DFT-PBEsol run on ZrScO (space group P4/nmm) finished: calculated band gap = 0.00 eV
DFT-r2SCAN run on Al5P2As2Sb (space group R3m) finished: calculated band gap = 0.60 eV
DFT-HSE06 run on TaTiP (space group Pmmn), at the lattice parameters of TiVP finished: calculated band gap = 0.00 eV
evGW0@r2SCAN run on ZnCaP (space group C2/m), +2% [010] uniaxial strain finished: calculated band gap = 1.23 eV
rMS-RPBEl run on Zn₃Pd₂ (space group P-3m1) finished: calculated band gap = 0.00 eV
DD-RSH-CAM run on SnCs₂BrCl₃I₂ (space group Fmm2), (100) plane strained biaxially by +2% finished: calculated band gap = 3.45 eV
BLYP run on MoP (space group P-6m2), +2% biaxial strain in the (11-20) plane, other dimensions held finished: calculated band gap = 0.00 eV [observed: unstrained MoP (P-6m2): band gap 0 eV (a metal, no gap)]
DFT-PBEsol run on Sr₂BaO₃ (space group Cmcm) finished: calculated band gap = 2.70 eV
DFT-r2SCAN run on MoTi₂C₂ (space group Cm) finished: calculated band gap = 0.00 eV
DFT-r2SCAN run on Ru₃CN₂ (space group Amm2), at the lattice parameters of Ta₃CN₂ finished: calculated band gap = 0.00 eV
DFT (LDA) run on RhTiSb (space group F-43m), at the lattice parameters of TiRhBi finished: calculated band gap = 0.69 eV
DFT-PBEsol run on SrMg2As2 (space group C2/m) finished: calculated band gap = 1.23 eV
DFT (LDA) run on TlCaSCl (space group R3m) finished: calculated band gap = 2.35 eV
HSE03 run on NiCoFe₄B₄ (space group C2/m) finished: calculated band gap = 0.00 eV
DFT (LDA) run on Zn₃HgMg₂S₆ (space group P3m1) finished: calculated band gap = 1.13 eV
r2SCAN+SOC run on AlZr₄Ge (space group I422) finished: calculated band gap = 0.00 eV
DFT-HSE06 run on ScLu₃B₈ (space group P6/mmm) finished: calculated band gap = 0.00 eV
WC run on MgCsAs (space group P4/nmm) finished: calculated band gap = 1.16 eV
evGW0@r2SCAN run on CaZrSe2 (space group P63/mmc) finished: calculated band gap = 0.36 eV
HSE12+SOC run on delta-tungsten carbide finished: calculated band gap = 0.00 eV [observed: band gap 0 eV (a metal, no gap)]
HISS run on CaGe₄O₉ (space group C2) finished: calculated band gap = 6.50 eV
HSEsol run on GaInAlBAs₄ (space group Pm) finished: calculated band gap = 0.95 eV
DD-RSH-CAM run on Ba₂Sb₂O₇ (space group Imma) finished: calculated band gap = 4.37 eV
GW (G0W0@HSE06) run on PbRhTa (space group F-43m), at the lattice parameters of TaRhSn finished: calculated band gap = 1.45 eV